DFT results

Q: What does HSE06 give for BiRhSe in P2$_{1}$3 (using the RhSbSe cell parameters)?
A: The calculated smallest direct gap is 1.092 eV.

Q: What does PBE0 give for CuBSSe in Cc (remark: without LO-TO splitting)?
A: The highest Γ-point phonon frequency is 666 cm^-1.

Q: What does r²SCAN give for tetragonal GeO$_{2}$ (ε_[110] = +2.4%, uniaxial)?
A: The cell parameter a is 4.474 Å, the unit-cell parameter c is 2.856 Å, the density is 6.080 g/cm³, the mean nearest-neighbor separation is 1.879 Å, the shortest Ge nearest-neighbour distance is 1.872 Å and the maximum distance from Ge to its first-shell neighbors is 1.963 Å.
As measured, unstrained GeO2 (P42/mnm) has a = 4.407, c = 2.862 Å (powder). As measured, unstrained GeO2 (tetragonal, P42/mnm) has a density of 6.3 g/cm³.

Q: What does HSE06 give for HgPb$_{4}$SSe$_{4}$ in R3m (remark: without LO-TO splitting)?
A: The highest Γ-point phonon frequency is 222 cm^-1.

Task: estimate the LDA result for TiSe$_{3}$ in P2$_{1}$/m (+3.6% shear deformation between [010] and [100]) (remark: without LO-TO splitting).
Answer: highest Γ-point phonon frequency 320 cm^-1

Task: estimate the HSE06 result for SnSi2 in I-4m2 (-1% biaxial strain in the (001) plane).
Answer: calculated band-gap energy 0.85 eV

Q: What does GGA-PBEsol give for Mo2Mn3Si in R-3m (remark: without LO-TO splitting)?
A: The highest Γ-point phonon frequency is 541 cm^-1.

Task: estimate the GGA-PBEsol result for Ir$_{3}$Co$_{2}$Ti$_{3}$ in P-62m.
Answer: formation enthalpy -0.56 eV atom⁻¹

Q: What does PET-OMat-S+D3(BJ) (machine-learned potential) give for As$_{2}$O$_{3}$ in P31c?
A: The V/N is 14.7 Å^3/atom.
Experimentally, As2O3 (P21/c) has a volume of 15.41 Å³/atom (diffraction).

Q: What does HSE06+D3(BJ) give for AsF$_{4}$ in P1 (P = 1.5 GPa)?
A: The calculated smallest direct gap is 7.146 eV.

Q: What does optB88-vdW give for Cu3AuN in Pm-3m?
A: The lowest optical phonon frequency at Γ (imaginary shown as negative) is 108.5 cm^-1.

Task: estimate the SevenNet-l3i5+D3(BJ) (machine-learned potential) result for ZnBeI$_{3}$Br in P1.
Answer: G$_{Hill}$ 4.86 GPa, Young's modulus E in the Hill approximation 12.60 GPa, highest Γ-point phonon frequency of the simulation cell 461.0 cm^-1, enthalpy of mixing ΔH$_{mix}$ from the I222 end members BeZnI$_{4}$ and BeZnBr$_{4}$ 3.513 meV per atom and VRH Poisson's ratio 0.296

Task: estimate the LDA result for Ta2W2Mo in I4mm.
Answer: V/N 16.0 Å^3/atom

Q: What does GGA-PBEsol give for ordered Si$_{0.5}$Sn$_{0.25}$Ge$_{0.25}$ in Cc (ε_[001] = +2%, uniaxial) (remark: without LO-TO splitting)?
A: The highest Γ-point phonon frequency is 466 cm^-1.

Q: What does HISS give for B2 ZnSc in Pm-3m?
A: The D(E) averaged from about 0.4 eV below to about 0.4 eV above E$_{F}$ is 0.514 states/eV per atom and the highest Γ-point phonon frequency of the simulation cell is 229.6 cm^-1.

Q: What does HSE06+D3(BJ) give for Ge$_{3}$Ga$_{3}$Sb$_{3}$SeS$_{2}$ in P31m?
A: The formation enthalpy is -0.27 eV atom⁻¹.